At the DD-r2SCANH level, ordered InSe0.75S0.25 (R3m) shows a calculated lowest direct bandgap of 1.576 eV. At the r2SCAN+SOC level, ZnAl2SnP4 (I-42m) (same cell size and shape as ZnAl2SnAs4) shows a calculated band gap Eg of 1.53 eV. According to DFT (LDA), HfSeH2 (R3m) has a single-crystal elastic constant C33 of 282.0 GPa, a single-crystal elastic constant C44 of 60.85 GPa, a Poisson's ratio (Hill) of 0.237, a longitudinal sound speed in the polycrystalline material of 4.968 km s⁻¹, a transverse sound velocity vt of the polycrystalline aggregate of 2.915 km s⁻¹ and a θD from the mean sound velocity of 427.6 K. According to EAM (force field), Ni4Au (R-3m) (external pressure of 2 GPa) has a lowest zone-center optical phonon frequency (negative if imaginary) of 48.96 1/cm. At the PET-OMat-S (machine-learned potential) level, HfMn3CuZn (R3m) shows a lowest zone-center optical phonon frequency (negative if imaginary) of 92.17 1/cm. At the r2SCAN+SOC level, Au3O (P-31m) shows a density of states within about 0.2 eV of the Fermi energy of 0.252 states/eV per atom. At the PET-OMAD-S (machine-learned potential) level, MgHfPt2 (Fm-3m) shows a G_VRH of 37.24 GPa, a Young's modulus E in the Hill approximation of 103.7 GPa, a single-crystal elastic constant C11 of 183.8 GPa, a single-crystal elastic constant C12 of 148.2 GPa, a single-crystal elastic constant C44 of 60.70 GPa and a Poisson's ratio (Hill) of 0.392. At the hybrid DFT (HSE06) level, Pd3Si2 (R-3m) (+1.2% biaxial strain in the (0001) plane) shows a calculated band gap Eg of 0.00 eV. According to DFT (r2SCAN), Ag2ScGaSe2Te2 (C2) has a lowest zone-center optical phonon frequency (negative if imaginary) of 23.40 1/cm. According to DFT (r2SCAN), H4PbNCl3 (R3) ([1-100]–[0001] shear strain: +3.38%) (remark: without LO-TO splitting) has a highest Γ-point phonon frequency of 3413 1/cm. At the vdW-DF2 level, CdCN2 (R-3m) shows a V/N of 14.4 Å³/atom. In the lab, CdCN2 (R-3m) shows a volume of 13.10 Å³/atom (diffraction). According to PET-OMat-S (machine-learned potential), Ta4W4TiRu (P-1) has a bulk modulus K of 232 GPa. According to SevenNet-l3i5 (machine-learned potential), AgAl5 (P-1) has a ΔEf of 0.01 eV atom⁻¹. At the hybrid DFT (HSE06) level, NaAuF6 (R-3m) (at 1.5 GPa) shows a calculated band gap Eg of 4.33 eV. According to DFT (r2SCAN), InGaAl2N4 (R-3m) has a V/N of 9.6 Å³/atom. At the TM level, GeCu (P63/mmc) (remark: doubtful) shows an avg. Fermi velocity vF of 10.07 10⁵ m/s. According to DFT-PBEsol, MgCu2Ga (C2/m) has a unit cell dimension a of 5.718 angstrom, a unit-cell parameter b of 5.747 angstrom, a c lattice constant of 3.363 angstrom, a ρ_calc of 6.647 g/cc, a nearest-neighbor distance averaged over all atoms of 2.628 angstrom and an average distance from Ga to its 12 nearest neighbors of 2.711 angstrom. According to DFT-PBEsol, Y2Tl2Te3S (Cm) has a conduction-band effective mass of 0.73 m_0. At the DFT (LDA) level, 4H-ZnS (external pressure of 7.5 GPa) shows a calculated lowest direct bandgap of 2.535 eV. In the lab, ZnS (4H, P63mc) at ambient pressure shows a band gap of 3.85 eV. At the DFT (r2SCAN) level, SrLuAgSe3 (C2/m) shows a hole effective mass (harmonic mean over directions) of 0.393 m_0 and a highest zone-center phonon frequency of the computed cell of 189.4 1/cm. At the HSE06+D3 level, IrSF (P3m1) (external pressure of 6 GPa) shows a V/N of 14.1 Å³/atom. According to DFT-PBEsol, double perovskite Sr2AlTaO6 (Fm-3m) has a ΔEf of -3.18 eV atom⁻¹. At the hybrid DFT (HSE06) level, NaTl2AlF6 (Fm-3m) shows a V/N of 14.9 Å³/atom. According to HISS, ordered Ba0.25Sr0.75O (Pm-3m) (-2% (001) biaxial strain) (remark: without LO-TO splitting) has a highest Γ-point phonon frequency of 344 1/cm. According to r2SCAN+D3(BJ)-ATM, K6Au2SeS3 (R3) (remark: doubtful) has a hole effective mass (harmonic mean over directions) of 3.034 m_0. According to hybrid DFT (HSE06), Ga4P2AsSb (I-42m) has a calculated lowest direct bandgap of 1.359 eV. At the TM level, K2PtO2 (Cmc21) shows a calculated band gap Eg of 1.90 eV. According to DFT (r2SCAN), ScAlSi (I4/mmm) has a c-axis resistivity scaling figure of merit (ρ0λ) of 14.56 10⁻¹⁶ Ω m². According to r2SCAN+D3(BJ), CdI2-type VI2 (P-3m1) has a magnetization M of 1.00 μB/atom. According to DFT (r2SCAN), CuNb5 (Cmmm) (remark: without LO-TO splitting) has a highest Γ-point phonon frequency of 221 1/cm. At the vdW-DF3-opt1 level, AgTi4 (I4/mmm) shows a V/N of 16.6 Å³/atom. According to DFT (LDA), Mo3Ni2 (C2/m) has a density of states within about 0.2 eV of the Fermi energy of 0.514 states/eV per atom.